DFT results

At the r²SCAN level, GaIrRuTi (F-43m, cubic) shows an electrons per atom (filled shells, Ga 4s) of 1.1, a band centre from the valence band top (filled shells, Ga 4s) of -8.35 eV, an electrons per atom (filled shells, Ga 4p) of 2.4 and a band centre from the valence band top (filled shells, Ga 4p) of -4.72 eV.
At the r2SCAN+rVV10 level, Si2C2H3Cl5 (P-1, triclinic) shows a volume of 18.4 Å³/atom. In experiments on it, the volume is 18.94 Å³/atom (293 K, diffraction).
At the r2SCAN+rVV10 level, AlBr6Rb (P1, triclinic) shows a theoretical band gap of 2.50 eV.
At the r2SCAN+U level, Rb2SrPu2O7 (Aem2) shows a mean Bader basin volume (Rb) of 26.2 Å³, a mean Bader basin volume (Sr) of 16.9 Å³, a mean Bader basin volume (Pu) of 14.8 Å³ and a mean Bader basin volume (O) of 15.5 Å³.
According to r²SCAN, Al3PdSi2Y3 (P-62m, hexagonal) has a field gradient Vzz (Y) of -1.43 ×10²¹ V/m², a field gradient's asymmetry (Y) of 0.36, a field gradient Vzz (Pd) of 0.52 ×10²¹ V/m², a field gradient's asymmetry (Pd) of 0.00, a quadrupole coupling size (Pd) of 8.37 MHz and a highest NQR line (Pd) of 2.51 MHz.
At the r²SCAN level, BaMg3Zn (P63/mmc, hexagonal) shows a states at the Fermi level of 0.68 per eV per atom.
According to r²SCAN, Ba2Ge4Mg3 (C2/m, monoclinic) has a formation energy of -0.56 eV/atom.
At the r²SCAN level, Mg3Pd4Ga4 (Immm) shows an elastic constant (C44) of 28.2 GPa, an elastic constant (C55) of 36.4 GPa and an elastic constant (C66) of 43.5 GPa.
According to r²SCAN, Hf5Sc (Cm, monoclinic) has a mean interband ε2 from 800 to 2500 nm of 34.
At the HSE level, Al2KO6P (C2/c, monoclinic) shows a theoretical band gap of 6.51 eV.
According to r2SCAN+rVV10, C18H8Cl2CuI2N2O2 (P21/c, monoclinic) has a mean Bader basin volume (N) of 11.8 Å³, a mean Bader basin volume (H) of 6.4 Å³, a mean Bader basin volume (Cu) of 11.5 Å³, a mean Bader basin volume (C) of 9.6 Å³, a mean Bader basin volume (O) of 15.2 Å³ and a mean Bader basin volume (I) of 46.6 Å³.
According to r²SCAN, AlBaSn2 (Cmcm, orthorhombic) has a formation energy of -0.47 eV/atom.
At the r2SCAN+rVV10 level, S2Sb (C2/m, monoclinic) shows an elastic constant (C44) of 9.9 GPa, an elastic constant (C55) of 13.5 GPa, an elastic constant (C66) of 28.7 GPa, an elastic constant (C15) of 4.9 GPa, an elastic constant (C25) of -0.4 GPa and an elastic constant (C35) of -1.5 GPa.
According to r²SCAN, CaLaMg (I4mm) has a largest spin moment within a sphere of 0.20 μB.
At the r2SCAN+rVV10 level, C26H22Br2N2O2 (P-1, triclinic) shows a field gradient Vzz (O) of 15.1 ×10²¹ V/m², a field gradient's asymmetry (O) of 0.50, a quadrupole coupling size (O) of 9.35 MHz, a highest NQR line (O) of 2.69 MHz, a field gradient Vzz (N) of -3.23 ×10²¹ V/m² and a field gradient's asymmetry (N) of 0.42.
At the r2SCAN+rVV10 level, tetragonal perovskite cesium lead iodide dibromide (P4/mbm, tetragonal) shows an energy above hull of 21 meV/atom, a cohesive energy of 3.03 eV/atom, a density of 5.01 g/cm³ and a formation energy with spin-orbit coupling of -1.317 eV/atom.